Simulation summary

When NiIr5 (#123) (+1% biaxial strain in the (110) plane) is calculated with hybrid DFT (HSE06) (remark: without LO-TO splitting), the top optical phonon is 259 cm-1.

We ran HSE06+D3(BJ) on HfIn2N2 (#166) and found that its energy of formation is -0.63 eV/atom.

We ran SevenNet-l3i5 (machine-learned potential) on Ir5Rh3 (P4/mmm) and found that its volume is 14.5 Å³/atom.

We ran PET-OMAD-S (machine-learned potential) on KBr2Cl (#166) and found that its elastic constant C11 is 10.88 GPa, its elastic constant C12 is 10.20 GPa, its elastic constant C13 is 8.24 GPa, its elastic constant C33 is 18.99 GPa, its elastic constant C44 is 0.05 GPa and its highest zone-centre vibration of the computed cell is 211.2 cm⁻¹.

We ran DFT (PBEsol) on PbLi3 (#225) (at 3 GPa) and found that its lowest optical phonon at the zone centre (negative if imaginary) is 228.4 cm⁻¹.

When Cd6S5Se (R3m) is calculated with DFT (PBEsol), the hole mass (harmonic mean over directions) is 0.332 m_e, the shear modulus (Hill average) is 17.14 GPa, the Young's modulus (Hill average) is 46.93 GPa, the elastic constant C11 is 84.54 GPa and the elastic constant C12 is 50.76 GPa.

We ran PET-OMAD-S (machine-learned potential) on cesium niobate (CsNbO3) (#160) and found that its volume is 14.7 Å³/atom. Experimentally, CsNbO3 (P21/c) has a volume of 18.67 Å³/atom (diffraction).

We ran DFT (PBEsol) on Si5C3 (#160) (+1% uniaxial strain along [0001]) and found that its lowest optical phonon at the zone centre (negative if imaginary) is 81.43 cm⁻¹.

When TiZr2WN4 (#25) is calculated with rev-vdW-DF2, the volume is 10.8 Å³/atom.

When Cu5Sc (#216) is calculated with DFT (PBEsol) (remark: without LO-TO splitting), the top optical phonon is 362 cm-1.

We ran SCAN+rVV10 on MgTiPt2 (P4/mmm) and found that its energy of formation is -1.15 eV/atom.

When Mg4GeSe4S (#8) is calculated with TASK, the mean electron mass is 0.15 m_e.

We ran r2SCAN-L on Al2Ga2SbAs3 (Pmm2) (-0.75% biaxial strain in the (001) plane) and found that its volume is 24.2 Å³/atom.

We ran hybrid DFT (HSE06) on In2Ga2S5Se (C2) and found that its lowest optical phonon at the zone centre (negative if imaginary) is 57.89 cm⁻¹.

When TlNaSSe (#24) is calculated with BLYP (remark: doubtful: it relaxed to a cell whose proportions differ from the given one's by over 8%), the mean electron mass is 0.23 m_e.

When ZnPdLa2 (#38) is calculated with DFT (r2SCAN), the theoretical band gap is 0.00 eV.

We ran hybrid DFT (HSE06) on NbCsRb2O4 (#121) and found that its energy of formation is -2.19 eV/atom.

When ordered In0.5Al0.25Ga0.25S (#121) is calculated with DFT (LDA) (remark: without LO-TO splitting), the top optical phonon is 452 cm-1.

We ran PET-OMat-S (machine-learned potential) on Ti3NbSb2P2 (#156) (-1.5% uniaxial strain along [0001]) (remark: without LO-TO splitting) and found that its top optical phonon is 409 cm-1.

We ran DFT (r2SCAN) on SnCu3 (#221) and found that its lattice constant a is 3.830 Å, its density is 9.147 g/cm³, its mean distance to the nearest neighbour is 2.708 Å and its mean distance from Cu to its 12 nearest neighbours is 2.708 Å. Measurements on SnCu3 (phase not stated) find a density of 8.9 g/cm³ (298 K).

When CuGe2As3 (#44) is calculated with DFT (r2SCAN), the theoretical band gap is 0.00 eV.

We ran hybrid DFT (HSE06) on Ru2CaGeAs (#107) (+1% biaxial strain in the (100) plane) (remark: without LO-TO splitting) and found that its top optical phonon is 292 cm-1.

We ran SevenNet-0 (machine-learned potential) on Ca4H6BrCl (#12) and found that its highest zone-centre vibration of the computed cell is 1275 cm⁻¹ and its energy of mixing from Ca2H3Br and Ca2H3Cl in the P-3m1 structure is 0.696 meV/atom.

When InK2I5 (#5) is calculated with mBEEF, the energy of formation is -1.23 eV/atom.

When Al4RhNiPt2Ir4 (#107) is calculated with WC, the theoretical band gap is 0.00 eV.

We ran SG4 on LaPt4Zn (P-6m2) and found that its lowest optical phonon at the zone centre (negative if imaginary) is 36.11 cm⁻¹.

When dinickel germanide (Ni2Ge) (#194) (+1% biaxial strain in the (11-20) plane, other dimensions held) is calculated with DFT (r2SCAN), the lowest optical phonon at the zone centre (negative if imaginary) is 92.96 cm⁻¹.

When Ga2InAs3 (#44) is calculated with DFT (r2SCAN) (remark: without LO-TO splitting), the top optical phonon is 260 cm-1.

When Co2RuSi3 (#123) is calculated with PET-OMAD-S (machine-learned potential), the shear modulus (Hill average) is 89.27 GPa, the Young's modulus (Hill average) is 238.0 GPa, the elastic constant C11 is 325.9 GPa, the elastic constant C12 is 211.1 GPa, the elastic constant C13 is 162.8 GPa and the elastic constant C33 is 414.0 GPa.

We ran PET-OMat-S (machine-learned potential) on Al2WTa (#6) and found that its bulk modulus is 174 GPa.

We ran DFT (LDA) on ZnAgCd2 (#6) and found that its theoretical band gap is 0.00 eV.

When Al2In3N4As (#160) is calculated with DFT (PBEsol), the lowest optical phonon at the zone centre (negative if imaginary) is 43.26 cm⁻¹.